{"formula": "thenardite-type Ag2SO4", "experimental value": "volume 13.40 Å³/atom (diffraction)", "xc": "SevenNet-0+D3(BJ) (machine-learned potential)", "mean atomic volume [Å³/atom]": 13.8}
{"formula": "Ti3Ba4O10", "sg": "Cmce", "case": "-0.75% [010] uniaxial strain", "xc": "rigid-ion Morse (force field)", "remark": "doubtful", "energy difference ΔE with respect to the unstrained lattice [meV/atom]": 0.492, "uniaxial stress (+ tensile, − compressive) [GPa]": -1.556}
{"formula": "TiZrPb2O6", "sg": "Pmm2", "case": "P = 10 GPa", "xc": "PET-OMat-S (machine-learned potential)", "mean atomic volume [Å³/atom]": 13.1}
{"formula": "anatase TiO2", "case": "-0.75% [001] uniaxial strain", "experimental value": "unstrained TiO2 (anatase, I41/amd): band gap 3.23 eV", "xc": "GW (G₀W₀@PBEsol)", "theoretical electronic band gap [eV]": 3.58}
{"formula": "TiNbSiGe", "sg": "Pmmm", "case": "P = 10 GPa", "xc": "optB88-vdW", "mean atomic volume [Å³/atom]": 15.3}
{"formula": "Zr2N2O", "sg": "I4/mmm", "xc": "PBE", "E_f [eV per atom]": -2.20}
{"formula": "27R-SiC", "sg": "R3m", "case": "-1.6% [11-20] uniaxial strain", "experimental value": "unstrained SiC (4H polytype, P63mc): band gap 3.26 eV", "xc": "GFN1-xTB (tight binding)", "theoretical electronic band gap [eV]": 2.24}
{"formula": "Al4Sb3P", "sg": "P-43m", "case": "under uniaxial strain of +3% in the [111] direction, other dimensions fixed", "xc": "WC", "hole effective mass mh* harmonically averaged over directions [m_e]": 0.181, "energy difference ΔE with respect to the unstrained lattice [meV/atom]": 8.536, "uniaxial stress (+ tensile, − compressive) [GPa]": 3.280}
{"formula": "Hf2SSe3", "sg": "P3m1", "xc": "PBE+D3(BJ)", "C33 [GPa]": 44.90, "C44 [GPa]": 13.41}
{"formula": "BiAg3", "sg": "Pm-3m", "xc": "LDA", "remark": "without LO-TO splitting", "top zone-centre optical mode [cm-1]": 133}
{"formula": "GaAlIn2O6", "sg": "R3", "case": "(0001) plane strained biaxially by -2%", "xc": "PBEsol", "mean atomic volume [Å³/atom]": 10.4}
{"formula": "Al2NP", "sg": "P-6m2", "xc": "LDA", "mean atomic volume [Å³/atom]": 19.1}
{"formula": "NbV2TiO8", "sg": "Cmmm", "xc": "PBE", "mean atomic volume [Å³/atom]": 10.8}
{"formula": "SnSe2", "case": "sheet, +2.4% biaxial strain in its plane", "xc": "SevenNet-l3i5 (machine-learned potential)", "lowest zone-centre optic mode frequency (negative when imaginary) [cm-1]": 94.55}
{"formula": "Ag2Co3Lu", "sg": "P6/mmm", "xc": "PBE", "magnetic moment per atom [μ_B/atom]": 0.68}
{"formula": "BaSr2Ti3O9", "sg": "Cmmm", "xc": "PBEsol", "remark": "doubtful: it includes the strain energy of another functional's geometry", "E_f [eV per atom]": -3.26}